Computed values

| compound | symmetry | system | functional | remark | result | experiment |
|---|---|---|---|---|---|---|
| RbTe2Se6 | R-3m | at 3 GPa | r²SCAN+D3(BJ) | - | computed band gap 0.00 eV | - |
| Mn3OF5 | P-1 | +4.5% biaxial strain in the (001) plane | DFT (PBE) | not the ground state | net magnetic moment 1.56 μB/atom | - |
| BaCa2PAs | P4mm | - | r2SCAN meta-GGA | - | formation energy -1.23 eV/atom | - |
| Zr3O | P6322 | +0.5% biaxial strain in the (10-10) plane | DFT (PBEsol) | - | energy relative to the unstrained cell 0.524 meV/atom; mean in-plane stress, positive in tension 1.071 GPa | - |
| Ba2BiNbO6 | Pmm2 | - | MACE-MPA-0 (machine-learned potential) | - | formation energy -2.51 eV/atom | - |
| CuV2N2O10 | P21/c | - | PBE+U | - | net magnetic moment 0.00 μB/atom | - |
| RbPb2PBr2 | P-6m2 | - | RPBE | without LO-TO splitting | highest zone-center phonon frequency 197 cm-1 | - |
| GaAlNP | P3m1 | - | DFT (PBE) | doubtful | elastic constant C44 51.82 GPa; Poisson's ratio (Hill average) 0.257; Vickers hardness (empirical estimate) 9.283 GPa; longitudinal speed of sound in a polycrystal 7.078 km/s; transverse speed of sound in a polycrystal 4.049 km/s; elastic Debye temperature 535.1 K | - |
| Ga5SbP2As4 | R3 | - | GFN1-xTB (tight binding) | - | volume 23.8 Å³/atom | - |
| GaAlO3 | Cm | - | DFT (PBE) | - | computed band gap 3.13 eV | GaAlO3 (alloy, R-3c): band gap = 6.45 eV (film, XPS energy-loss onset) |
| Pt3NiGe2Si2 | Pm | -4.5% biaxial strain in the (001) plane, other dimensions held | SevenNet-l3i5 (machine-learned potential) | - | energy relative to the unstrained cell 73.18 meV/atom; mean in-plane stress, positive in tension -19.24 GPa | - |
| NaBiTiSnO6 | R3 | -2% uniaxial strain along [11-20] | DFT (PBEsol) | doubtful | hole mass (harmonic mean over directions) 1.566 m_e | - |
| WTa3N4 | P-3m1 | - | SCAN | - | computed band gap 0.00 eV | - |
| Sc2TeSe | R-3m | - | r2SCAN meta-GGA | - | density of states within about 0.2 eV of the Fermi level 0.531 states/eV per atom | - |
| MoO2 | Fm-3m | on the lattice of RhO2 | DFT (PBEsol) | - | net magnetic moment 0.67 μB/atom | - |
| InGa3P3Sb | Pmm2 | +2.4% uniaxial strain along [100], other dimensions held | r2SCAN meta-GGA | - | computed smallest direct gap 0.234 eV | - |
| NaLaTi2O6 | Fm-3m | - | MACE-MPA-0 (machine-learned potential) | - | longitudinal speed of sound in a polycrystal 8.132 km/s; transverse speed of sound in a polycrystal 4.559 km/s; elastic Debye temperature 661.6 K | - |
| Cr2F5 | C2/c | spins alternating (110) planes | vdW-DF2 | - | net magnetic moment 0.00 μB/atom | - |
| TaWMoS6 | P3m1 | -1.5% biaxial strain in the (0001) plane | rVV10 | - | density of states within about 0.2 eV of the Fermi level 0.274 states/eV per atom; energy relative to the unstrained cell 6.930 meV/atom; mean in-plane stress, positive in tension -4.055 GPa | - |
| CaCO3 | Pnma | +1.6% biaxial strain in the (001) plane | r2SCAN meta-GGA | - | lattice constant a 6.707 Å; lattice constant b 8.653 Å; lattice constant c 4.331 Å; density 2.645 g/cm³; mean distance to the nearest neighbour 1.507 Å; shortest distance from O to its first shell of neighbours 1.283 Å | CaCO3 (Pnma): a = 5.74, b = 4.961, c = 7.967 Å (diffraction, on the paper's own axes); unstrained CaCO3 (aragonite, Pnma): density = 2.9 g/cm³ |
| Sn | C2/m | at 0.5 GPa | DFT-LDA | doubtful | enthalpy relative to the Pm-3m structure -33.45 meV/atom | - |
| MgLa2TiO6 | R-3 | - | PBE+U | - | computed band gap 3.52 eV | - |
| Hg6STe5 | P-4m2 | - | PET-MAD-S 1.6 (machine-learned potential) | - | lowest optical phonon at the zone centre (negative if imaginary) 17.85 cm⁻¹ | - |
| CdCl2 | - | sheet | DFT (PBEsol) | - | ionization energy 7.95 eV | - |
| ScAlN2 | P3m1 | - | DFT (PBE) | - | lattice constant a 3.341 Å; lattice constant c 5.198 Å; density 3.304 g/cm³; mean distance to the nearest neighbour 1.953 Å; shortest distance from Al to its first shell of neighbours 1.894 Å; longest distance from Al to its first shell of neighbours 1.993 Å | - |
| CoAgCu | P3m1 | -4.5% biaxial strain in the (0001) plane | DFT (PBEsol) | - | net magnetic moment 0.00 μB/atom | - |
| BiVS4 | P-6m2 | - | PBE+D3(BJ) | - | net magnetic moment 0.14 μB/atom | - |
| NbWMoS6 | Cm | -1% biaxial strain in the (100) plane | GFN1-xTB (tight binding) | - | volume 16.5 Å³/atom | - |
| Cs2Pb2Cl3I3 | Pmm2 | - | HSE06@PBE | - | computed smallest direct gap 2.416 eV | - |
| BAlN2 | P3m1 | - | PET-OMAD-S (machine-learned potential) | - | volume 8.2 Å³/atom | - |
| Ni3Co4 | I4/mmm | - | MACE-MPA-0 (machine-learned potential) | - | shear modulus (Hill average) 108.2 GPa; Young's modulus (Hill average) 277.9 GPa; elastic constant C11 380.6 GPa; elastic constant C12 91.72 GPa; elastic constant C13 165.2 GPa; elastic constant C33 328.8 GPa | - |
| Ti4C3 | R-3m | on the lattice of Al4C3 | DFT (PBEsol) | - | mean distance to the nearest neighbour 2.002 Å; mean distance from the Ti site to its 4 nearest neighbours 2.058 Å | - |